1. K2TaCl6 (Fm-3m): PBEsol mass density 3.346 g/cc, average nearest-neighbour interatomic distance 2.628 Å, lattice parameter a 9.784 Å, average distance from the Ta site to its 6 nearest neighbors 2.391 Å; vs measured: a = 9.978 Å (single crystal, 298 K, single-crystal X-ray diffraction); K2TaCl6 (phase not stated): density = 3.017 g/cm³